GaCuZr (P63/mmc) / DFT (r2SCAN) / absolute value of the nuclear quadrupole coupling constant of copper 33.9 MHz / highest ν_NQR(Cu) 16.9 MHz / zz component of the Ga electric-field-gradient tensor in its principal axis system 4.41 ×10²¹ V/m² / (V_xx − V_yy)/V_zz at the Ga site 0.00 / absolute value of the nuclear quadrupole coupling constant of gallium 18.2 MHz / highest ν_NQR(Ga) 9.12 MHz
lithium metatantalate (R-3c) / hybrid DFT (HSE06) / calculated electronic band gap 4.82 eV [experiment: LiTaO3 (near-stoichiometric ferroelectric LiTaO3, R3c): optical gap = 4.7 eV (UV-visible-NIR absorption)]
Bi3Th5 (P63/mcm) / r²SCAN+rVV10 / DOS(E_F) (with SOC) 1.19 per eV per atom
Ca3ZnGa2 (P4/mmm) / DFT (r2SCAN) / σ_abs/V for a small spherical nanoparticle in water at λ = 400–700 nm 28 μm²/μm³ / σ_abs/V for a small spherical nanoparticle in water at λ = 700–1350 nm 5.2 μm²/μm³
BaCu2GeSeS3 (P1) / hybrid DFT (HSE06) / calculated electronic band gap 1.60 eV
W3NpK2O12 (R-3m) / DFT (r2SCAN) / V/N 16.4 Å³/atom
Tl2U2SnTe6 (C2/m) / r²SCAN+rVV10 / V/N 37.2 Å³/atom
Al3CuPr (I4mm) / DFT (r2SCAN) / ε_1 at 633 nm 2.3 / imaginary part of the dielectric function at 633 nm 27
MgMn5CrP6O24 (P1) / r²SCAN+U / Cr atomic magnetic moment μ(Cr) 2.37 Bohr magnetons
La4O8PCl (Pmn21) / DFT (r2SCAN) / number of 5d electrons per lanthanum atom in filled states 1.1 / centroid of the occupied La 5d PDOS (E_VBM = 0) -1.83 eV / number of 4f electrons per lanthanum atom in filled states 0.2 / centroid of the occupied La 4f PDOS (E_VBM = 0) -0.99 eV / number of 3p electrons per phosphorus atom in filled states 1.0 / centroid of the occupied P 3p PDOS (E_VBM = 0) -5.06 eV
Sc3ZrC2Te2 (P3m1) / DFT (r2SCAN) / interband imaginary permittivity ε″ at 0.5 eV 24 / interband imaginary permittivity ε″ at 0.75 eV 5.3 / interband imaginary permittivity ε″ at 1 eV 5.0 / interband imaginary permittivity ε″ at 1.25 eV 10 / interband imaginary permittivity ε″ at 1.5 eV 7.7 / interband imaginary permittivity ε″ at 2 eV 12
AuInTe2 (I-42m) / r²SCAN+rVV10 shifted to the HSE06 gap / static refractive index n(0) 2.96 / electronic dielectric constant 8.78 / index of refraction at 589 nm 3.52 / zero-frequency electronic birefringence Δn(0) 0.083 / optical anisotropy Δn (589 nm) 0.043 / direct absorption edge (α = 1 μm⁻¹) 2.11 eV [experiment: AuInTe2 (chalcopyrite, I-42d): refractive index = 3.3 (film, at 650 nm)]
GaInMg (Amm2) / DFT (r2SCAN) / In 5s partial density of states at the Fermi level per eV per In atom 0.11 / In 5p partial density of states at the Fermi level per eV per In atom 0.34 / Ga 4s partial density of states at the Fermi level per eV per Ga atom 0.13 / Ga 4p partial density of states at the Fermi level per eV per Ga atom 0.36
K3RbF4 (Cmmm) / DFT (r2SCAN) / hole effective mass along [001] 4.4 m₀ / effective hole mass parallel to a 5.0 m₀ / b-axis hole mass m_h,b 12 m₀
Ga5Ca3 (Cmcm) / DFT (r2SCAN) / (ρλ)_max (worst transport axis) 64.6 ×10⁻¹⁶ Ω m²
Cs2H2Te (C2/c) / r²SCAN + SOC / spin splitting of the valence band 0.00 meV / valence-band spin-splitting constant 0.00 eV Å / energy separation of the spin-split conduction bands 0.00 meV / spin-splitting strength α in the conduction band 0.00 eV Å
Al8Y3La (R3m) / DFT (r2SCAN) (remark: metallic, and in good metals electrons carry most of the heat) / B/G 1.34 / v_l 6.22 km/s / shear sound velocity 3.81 km/s / mean sound speed 4.21 km/s / characteristic Debye temperature Θ 456 K / minimum lattice thermal conductivity κ_min 1.0 W/m·K
KMnCl3 (Pnma) / r²SCAN+U / zz component of the K electric-field-gradient tensor in its principal axis system 0.62 ×10²¹ V/m² / (V_xx − V_yy)/V_zz at the K site 0.98 / absolute value of the nuclear quadrupole coupling constant of potassium 0.901 MHz / highest ν_NQR(K) 0.518 MHz / zz component of the Mn electric-field-gradient tensor in its principal axis system 0.24 ×10²¹ V/m² / (V_xx − V_yy)/V_zz at the Mn site 0.56
InSnO2 (R-3m) / DFT (r2SCAN) / nearest-neighbour bond length d(In–O) 2.19 Å / nearest-neighbour bond length d(Sn–O) 2.29 Å
Nb2SnC MAX phase (P63/mmc) / DFT (r2SCAN) / interband imaginary permittivity ε″ at 3 eV 17 / interband imaginary permittivity ε″ at 5 eV 13
IrCoCr2 (P4/mmm) / DFT (r2SCAN) / average QTAIM atomic volume of Cr 10.2 Å^3 / average QTAIM atomic volume of Co 11.7 Å^3 / average QTAIM atomic volume of Ir 18.8 Å^3
InPt3Ca2Ge4 (P-4m2) / DFT (r2SCAN) / interband imaginary permittivity ε″ at 0.5 eV 58 / interband imaginary permittivity ε″ at 0.75 eV 39 / interband imaginary permittivity ε″ at 1 eV 22 / interband imaginary permittivity ε″ at 1.25 eV 15 / interband imaginary permittivity ε″ at 1.5 eV 15 / interband imaginary permittivity ε″ at 2 eV 11
Ir3NiSc2 (R-3m) / DFT (r2SCAN) / avg. Im ε_inter for λ from 800 to 2500 nm 56
Ni6Eu3Si2 (Im-3m) / DFT (r2SCAN) / interstitial electron count per f.u. 0.03